Calculated properties

Ti3Pd5 in P4/mmm, tetragonal, biaxial ε_∥ = +3%, (001) plane
functional: r²SCAN
lowest q = 0 optical phonon frequency ν_opt (minus sign if imaginary): 51.39 cm⁻¹

PdAgO2 in Pmmm
functional: TM
V/N: 13.6 Å³ per atom

Cd2Mg3ZnS6 in Cm, monoclinic
functional: LC-ωPBE
calculated electronic band gap: 8.28 eV

AlN in Fm-3m, cubic, applied [110]–[001] shear of +1.2%
functional: TPSSh
calculated lowest direct bandgap: 6.715 eV
measured: AlN (F-43m): smallest direct gap = 5.93 eV (film, spectroscopic ellipsometry)

Ga2N in P63mc
functional: HSE
calculated electronic band gap: 0.00 eV

tetragonal Heusler FeRh2Sn
functional: HSE
V/N: 14.9 Å³ per atom

TaW2Ru in C2/m, monoclinic
functional: HISS
density of states within about 0.2 eV of the Fermi energy: 0.496 states/eV per atom
mean Fermi velocity ⟨v_F⟩: 5.949 10⁵ m/s

MgY2F8 in C2/m, +3% uniaxial strain along [010]
functional: PET-OMat-S (machine-learned potential)
V/N: 13.6 Å³ per atom

LaTiBiO6 in P312
functional: DD-r²SCANH+SOC
calculated lowest direct bandgap: 4.212 eV

YAlN2 in P3m1, trigonal
functional: DFT-LDA
directional harmonic mean hole mass ⟨1/m_h*⟩⁻¹: 1.717 m_0

Ti3Si4 in I4/mmm, tetragonal
functional: GGA-PBEsol
ΔH_f: -0.46 eV atom⁻¹

Au3Ag2Sn in R32, rhombohedral, with the lattice vectors of Au3In2Sn
functional: r²SCAN+SOC
density of states within about 0.2 eV of the Fermi energy: 0.347 states/eV per atom

BaTa2As2O11 in R-3m, rhombohedral, biaxial ε_∥ = +1.2%, (11-20) plane
functional: PET-MAD-S 1.6 (machine-learned potential)
ΔE vs. the undeformed cell: 2.058 meV atom⁻¹
mean in-plane stress (negative in compression): 1.727 GPa

GaNbO4 in I-4, tetragonal, +2% [110] uniaxial strain, lateral dimensions fixed
functional: WC
remark: doubtful: the cell's symmetry or starting geometry may have kept it from a lower structure
ΔE vs. the undeformed cell: 13.43 meV atom⁻¹
uniaxial normal stress (compression negative): -3.719 GPa

Sr2PtAl in Amm2
functional: PET-MAD-S 1.6 (machine-learned potential)
remark: without LO-TO splitting
ω_max(Γ): 295 cm⁻¹

LaBiO2Te in I4mm, tetragonal
functional: DFT-LDA
calculated lowest direct bandgap: 1.300 eV

Gd4O4SeS in C2/m, monoclinic
functional: HSE
V/N: 17.6 Å³ per atom

D019 MoIr3
functional: GGA-PBEsol
ΔH_f: -0.35 eV atom⁻¹

Zr2InN in P63/mmc, -1% biaxial strain in the (11-20) plane
functional: PET-OMAD-S (machine-learned potential)
ΔE vs. the undeformed cell: 2.479 meV atom⁻¹
mean in-plane stress (negative in compression): -2.369 GPa

TiVMoTe6 in Cm, monoclinic
functional: HSE
remark: doubtful: it includes the strain energy of another functional's geometry
ΔE_mix vs. C2/m V2MoTe6 and C2/m Ti2MoTe6: 3.998 meV atom⁻¹

TiSi3C4 in P3m1, trigonal
functional: DFT-LDA
calculated lowest direct bandgap: 1.285 eV

TaTiW2 in Fm-3m, cubic
functional: rMS-RPBEl
V/N: 16.3 Å³ per atom

Y3Rh2Ag in P4/mmm, tetragonal, biaxial ε_∥ = +1.5%, (001) plane
functional: r²SCAN
remark: doubtful
density of states within about 0.2 eV of the Fermi energy: 0.695 states/eV per atom
ΔE vs. the undeformed cell: 3.162 meV atom⁻¹

Ga3Al2PAs4 in R3m, -1.6% uniaxial strain along [11-20]
functional: GGA-PBEsol
remark: without LO-TO splitting
ω_max(Γ): 380 cm⁻¹

Ti2NbMoN2 in P4mm, tetragonal
functional: BEEF-vdW
calculated electronic band gap: 0.00 eV

NbMoSe3Te in P3m1, -1% biaxial strain in the (0001) plane
functional: r²SCAN+D3(BJ)
lowest q = 0 optical phonon frequency ν_opt (minus sign if imaginary): 23.92 cm⁻¹

orthorhombic Bi2SiO5 in Cmc21, orthorhombic, -3% [100] uniaxial strain, lateral dimensions fixed
functional: DD-r²SCANH
calculated lowest direct bandgap: 4.658 eV

HfV2C2N in P3m1, trigonal
functional: r²SCAN-L
calculated electronic band gap: 0.00 eV

ZnSn3O4 in Pmm2, orthorhombic
functional: r²SCAN
electron band mass: 0.46 m_0

Ba2LuO3Cl in P4/nmm, tetragonal
functional: DD-RSH-CAM
calculated electronic band gap: 6.44 eV

Hf2Ti2C3 in I4/mmm, tetragonal, with the lattice vectors of Hf2Mo2C3
functional: HSE
calculated electronic band gap: 0.00 eV

TlBr2I in P63/mmc, hexagonal
functional: GGA-PBEsol
directional harmonic mean hole mass ⟨1/m_h*⟩⁻¹: 1.788 m_0
elastic modulus C11: 10.18 GPa
elastic modulus C12: 9.13 GPa
elastic modulus C13: 13.10 GPa
elastic modulus C33: 25.67 GPa